First-principles data

Pt8GeSi7 (space group Cm); GGA-PBEsol; density: 12.62 g/cm³; mean distance to the nearest neighbour: 2.425 Å; lattice constant a: 11.87 Å; lattice constant b: 7.249 Å; lattice constant c: 5.597 Å; β of the conventional cell: 90.09 °
monoclinic Ag$_{6}$STeCl$_{2}$ (space group No. 5); r²SCAN+rVV10 (remark: doubtful: it includes the strain energy of another functional's geometry); formation energy: -0.27 eV per atom
rhombohedral LaBiRu$_{2}$O$_{6}$ (space group No. 155), at 7.5 GPa; CHGNet 0.3.0 (machine-learned potential); volume: 12.1 Å³ per atom
half-Heusler TiPtGe, +1.6% biaxial strain in the (001) plane; GGA-PBE (remark: doubtful); electron effective mass: 0.53 electron masses
monoclinic Bi$_{4}$NO$_{4}$Br (space group No. 12); GGA-PBE; volume: 19.8 Å³ per atom
tetragonal niobium monoarsenide (space group No. 109); GGA-PBE; bulk modulus: 162 GPa; vs lab value: bulk modulus 179.6 GPa (tetragonal, powder, 300 K, high-pressure XRD)
orthorhombic GeSi$_{2}$O$_{6}$ (space group No. 21); GGA-PBE; formation energy: -2.28 eV per atom
tetragonal YCd$_{4}$BiO$_{4}$ (space group No. 123); DFT-LDA; shear modulus (Hill average): 26.41 GPa; Young's modulus (Hill average): 72.12 GPa; elastic constant C11: 136.9 GPa; elastic constant C12: 98.11 GPa; elastic constant C13: 59.91 GPa; elastic constant C33: 111.2 GPa
orthorhombic Sr$_{2}$PdO$_{3}$ (space group No. 71), -1% uniaxial strain along [001]; GGA-PBEsol; lowest optical phonon at the zone centre (negative if imaginary): -122.5 cm⁻¹
cubic aluminum trifluoride, -1% biaxial strain in the (001) plane; r2SCAN meta-GGA; volume: 11.4 Å³ per atom; vs lab value: unstrained AlF3 (R-3c): volume 10.92 Å³/atom (diffraction)
cubic BST 50/50 (space group No. 225), -0.75% biaxial strain in the (111) plane; rigid-ion Morse (force field); volume: 12.3 Å³ per atom
tetragonal scandium orthoaluminate (space group No. 140); GGA-PBE; lowest optical phonon at the zone centre (negative if imaginary): -283.2 cm⁻¹
tetragonal ordered Ga$_{0.5}$Al$_{0.5}$P (space group No. 115); LAK; volume: 20.9 Å³ per atom
trigonal WMo$_{3}$S$_{6}$Se$_{2}$ (space group No. 156), +3% biaxial strain in the (0001) plane; PBE+D3(BJ); volume: 18.7 Å³ per atom
rhombohedral PbSi$_{3}$CGe$_{3}$ (space group No. 160), at 3 GPa; r2SCAN meta-GGA; density of states within about 0.2 eV of the Fermi level: 0.126 states/eV per atom
trigonal ordered ZnSe$_{0.5}$Te$_{0.5}$ (space group No. 156), at 2 GPa; GGA-PBEsol; lowest optical phonon at the zone centre (negative if imaginary): 38.49 cm⁻¹
monoclinic Al$_{2}$B$_{2}$N$_{3}$Sb (space group No. 8); GGA-PBEsol; density: 3.660 g/cm³; mean distance to the nearest neighbour: 1.685 Å; lattice constant a: 16.50 Å; lattice constant b: 2.679 Å; lattice constant c: 4.942 Å; β of the conventional cell: 96.08 °
orthorhombic MoIr$_{2}$B$_{4}$ (space group No. 71); LAK (remark: doubtful: it includes the strain energy of another functional's geometry); formation energy: -0.20 eV per atom
tetragonal scandium orthoniobate (space group No. 115), on the lattice of YNbO4; HSE06 hybrid DFT; calculated smallest direct gap: 3.337 eV; vs lab value: unstrained ScNbO4 (monoclinic wolframite-type, P2/c): band gap 4.8 eV (powder, UV-vis diffuse reflectance)
B20 iron monosilicide; SevenNet-l3i5 (machine-learned potential); shear modulus (Hill average): 68.84 GPa; Young's modulus (Hill average): 184.0 GPa; elastic constant C11: 250.7 GPa; elastic constant C12: 155.9 GPa; elastic constant C44: 88.40 GPa; vs lab value: shear modulus 116.5 GPa (ultrasonic interferometry with synchrotron X-rays), Young's modulus 310 GPa, C11 316.7 GPa (single crystal, 300 K), C12 105.8 GPa (single crystal, 6.5 K, ultrasonic pulse-echo), C44 125.2 GPa (single crystal, 300 K)
orthorhombic ordered Cd$_{0.5}$Zn$_{0.5}$O (space group No. 26), Pm order with 67% unlike pairs; r2SCAN meta-GGA (remark: doubtful: it includes the strain energy of another functional's geometry); energy relative to the P3m1 order: -43.97 meV/atom
SrCaZrTiO6 (space group P4/n), -2.4% uniaxial strain along [110]; GGA-PBE; energy relative to the unstrained cell: 6.110 meV/atom; uniaxial stress, positive in tension: -6.241 GPa
tetragonal KLi$_{2}$PS$_{4}$ (space group No. 121); DFT-LDA (remark: without LO-TO splitting); highest zone-center phonon: 541 cm⁻¹
graphite (C) (space group P63/mmc), +3% biaxial strain in the (0001) plane; vdW-DF (remark: without LO-TO splitting); highest zone-center phonon: 1335 cm⁻¹; vs lab value: unstrained C (graphite, P63/mmc): highest zone-centre phonon 1588 cm⁻¹ (E1u infrared-active mode, infrared spectroscopy)
WVSiN (space group Pmm2); SevenNet-0 (machine-learned potential); formation energy: -0.36 eV per atom
cubic PbVO$_{3}$ (space group No. 221), on the lattice of PbSbO3; PW91; density of states within about 0.2 eV of the Fermi level: 0.475 states/eV per atom; spin polarisation near the Fermi level: 100 %; largest spin moment on one atom: 1.325 μB
cubic Cs$_{2}$InScBr$_{6}$ (space group No. 225); HSE06 hybrid DFT; calculated smallest direct gap: 3.025 eV
monoclinic Sc$_{4}$O$_{3}$S$_{3}$ (space group No. 10), at 8 GPa; r2SCAN meta-GGA; volume: 14.7 Å³ per atom
tetragonal Ba$_{3}$HfSn$_{2}$O$_{9}$ (space group No. 123); r2SCAN meta-GGA; calculated band gap: 2.24 eV
FeI2, sheet; MS2; density of states within about 0.2 eV of the Fermi level: 0.916 states/eV per atom; spin polarisation near the Fermi level: -99.94 %; largest spin moment on one atom: 3.381 μB
orthorhombic SrHfRu$_{2}$Ge$_{2}$ (space group No. 31); PET-OMAD-S (machine-learned potential); volume: 18.3 Å³ per atom
orthorhombic strontium zirconium oxide (space group No. 74), +3.6% shear strain between [010] and [001]; PET-OMat-S (machine-learned potential); energy relative to the unstrained cell: 4.386 meV/atom; shear stress: 2.749 GPa